BiGaInAg (space group F4̄3m, cubic) | DFT (r2SCAN) | interband ε2 (0.5 eV): 41 | interband ε2 (0.75 eV): 99 | interband ε2 (1 eV): 130 | interband ε2 (1.25 eV): 84 | interband ε2 (1.5 eV): 87 | interband ε2 (2 eV): 42
SnHg₂Rb₂I₄ (space group I4/mmm, tetragonal) | r2SCAN+rVV10 | field gradient Vzz (Rb): 1.24 ×10²¹ V/m² | field gradient's asymmetry (Rb): 0.00 | quadrupole coupling size (Rb): 4.01 MHz | highest NQR line (Rb): 2.01 MHz | field gradient Vzz (Sn): -13.9 ×10²¹ V/m² | field gradient's asymmetry (Sn): 0.00
Pd₂Ba₃Ge₄ (space group C2/m, monoclinic) | DFT (r2SCAN) | reflectance (450 nm): 38 % | reflectance (550 nm): 42 % | reflectance (633 nm): 43 % | reflectance (650 nm): 45 %
RuInF₆ (space group C2/m, monoclinic) | r2SCAN+rVV10 | bulk modulus: 54 GPa
GaFeLa (space group C2/m, monoclinic) | DFT (r2SCAN) | shear modulus: 28.2 GPa | Young's modulus: 72.4 GPa | Poisson ratio: 0.29 | density: 6.78 g/cm³ | hydrostatic bulk modulus: 53.5 GPa | universal anisotropy index: 3.0
C₁₁H₁₅N₃O₆ (space group P1̄, triclinic) | r2SCAN+rVV10 | electron mass (at 8° from [1−10]): 16 m_e
MgAu6Sn (space group P4/mmm) | DFT (r2SCAN) | elastic constant (C11): 139 GPa | elastic constant (C12): 115 GPa | elastic constant (C13): 108 GPa | elastic constant (C33): 120 GPa | elastic constant (C44): 5.4 GPa | elastic constant (C66): 20.6 GPa
PaKTeO₆ (space group P3̄1c, trigonal) | DFT (r2SCAN) | volume: 17.3 Å³ per atom
Bi₃Sc₄ (space group I4̄3d, cubic) | r2SCAN+rVV10 | energy of formation: -0.77 eV per atom
Ti₂Tl₂O₅ (space group C2/m, monoclinic) | DFT (r2SCAN) | mean Bader basin volume (Tl): 27.5 Å³ | mean Bader basin volume (Ti): 7.7 Å³ | mean Bader basin volume (O): 15.1 Å³
C₆H₁₀CoN₂O₈ (space group C2/c, monoclinic) | r2SCAN+U+rVV10 | hole mass (along b): 5.5 m_e | hole mass (at 10° from [101]): 47 m_e
P (space group Pmna, orthorhombic) | r2SCAN+rVV10 | volume: 20.9 Å³ per atom [lab value: P (Cmce): volume 19.03 Å³/atom (293 K, diffraction)]